Simulation summary

When ordered ScGa<sub>0.5</sub>Al<sub>0.5</sub> [Cmmm] (+1.6% biaxial strain in the (100) plane) is calculated with PET-OMAD-S (machine-learned potential), the average volume per atom is 18.8 A^3/atom.
When polarite (PdBi) (+1.5% uniaxial strain along [100]) is calculated with PBE, the average volume per atom is 22.0 A^3/atom. In the lab, unstrained PdBi (Cmc21) shows a volume of 20.90 Å³/atom (diffraction).
We ran PBEsol on Ba<sub>2</sub>AsVO<sub>6</sub> [Amm2] and found that its average volume per atom is 16.3 A^3/atom.
When CO2 [Fd-3m] is calculated with PBE, the average volume per atom is 10.7 A^3/atom. Experiment gives CO2 (Pa-3) a volume of 14.82 Å³/atom (150 K, diffraction).